First-principles data

DFT-PBE gives Pb6SnSe7 in I4/mmm an elastic tensor component C33 of 116.2 GPa, an elastic tensor component C44 of 17.35 GPa, a VRH Poisson's ratio of 0.255, an aggregate compressional wave velocity VP of 3.308 km s⁻¹, a vt (polycrystal) of 1.897 km s⁻¹ and a ΘD (elastic) of 202.5 K.
DFT-PBE gives WZ indium monophosphide an elastic tensor component C33 of 119.0 GPa, an elastic tensor component C44 of 25.92 GPa, a VRH Poisson's ratio of 0.277, an empirically predicted hardness HV of 4.669 GPa, an aggregate compressional wave velocity VP of 4.704 km s⁻¹ and a vt (polycrystal) of 2.611 km s⁻¹. In the lab, InP (F-43m) shows a Poisson's ratio of 0.292 (isotropic average of measured elastic constants), a longitudinal speed of sound of 5.16 km/s and a transverse speed of sound of 3.1 km/s. In the lab, InP (zincblende, F-43m) shows a Knoop hardness of 535 kgf/mm² (300 K).
DFT-r2SCAN gives magnesium monoxide in P42/mnm (on the lattice of ZnO) an elastic tensor component C33 of 219.8 GPa, an elastic tensor component C44 of 46.79 GPa, a VRH Poisson's ratio of 0.343, an aggregate compressional wave velocity VP of 7.986 km s⁻¹, a vt (polycrystal) of 3.901 km s⁻¹ and a ΘD (elastic) of 564.5 K. Experiment gives unstrained MgO (Fm-3m) a Poisson's ratio of 0.185 (isotropic average of measured elastic constants) and a transverse speed of sound of 6.05 km/s (Voigt-Reuss-Hill average of measured elastic constants). Experiment gives unstrained MgO (periclase, Fm-3m) a Debye temperature of 946 K (single crystal). Experiment gives unstrained MgO (rock salt, Fm-3m) a longitudinal speed of sound of 9.707 km/s (300 K, Hill average from single-crystal constants, ultrasonic pulse).
GFN1-xTB (tight binding) predicts that TiMoS4 in P-6m2 (remark: doubtful: it relaxed to a cell whose proportions differ from the given one's by over 8%) has an elastic tensor component C33 of 80.59 GPa, an elastic tensor component C44 of 3.56 GPa and a VRH Poisson's ratio of 0.348.
DFT-PBE predicts that rutile-type silicon(IV) oxide has an elastic tensor component C33 of 691.3 GPa, an elastic tensor component C44 of 229.0 GPa, a VRH Poisson's ratio of 0.201, an aggregate compressional wave velocity VP of 11.42 km s⁻¹, a vt (polycrystal) of 6.984 km s⁻¹ and a ΘD (elastic) of 1146 K. When it is measured, the C33 is 776 GPa (stishovite (rutile structure), 298 K), the C44 is 252 GPa (stishovite (rutile structure), 298 K), the Poisson's ratio is 0.217 (stishovite), the longitudinal speed of sound is 11.7 km/s (stishovite, 298 K, isotropic average from elastic moduli), the transverse speed of sound is 7.405 km/s (stishovite, single crystal, 298 K, Hill average from single-crystal constants, Brillouin scattering) and the Debye temperature is 1152 K (stishovite, 298 K).
DFT-PBE gives Ga2AlAs3 in P3m1 an elastic tensor component C33 of 132.0 GPa, an elastic tensor component C44 of 35.76 GPa, a VRH Poisson's ratio of 0.237, an empirically predicted hardness HV of 6.111 GPa, an aggregate compressional wave velocity VP of 5.065 km s⁻¹ and a vt (polycrystal) of 2.975 km s⁻¹.
rev-vdW-DF2 predicts that Mg3H4O5 in P-3m1 has an elastic tensor component C33 of 76.78 GPa, an elastic tensor component C44 of 21.86 GPa and a VRH Poisson's ratio of 0.222.
DFT (LDA) gives InScN2 in P4/mmm an elastic tensor component C33 of 335.4 GPa, an elastic tensor component C44 of 133.1 GPa, a VRH Poisson's ratio of 0.247, an aggregate compressional wave velocity VP of 7.518 km s⁻¹, a vt (polycrystal) of 4.359 km s⁻¹ and a ΘD (elastic) of 634.6 K.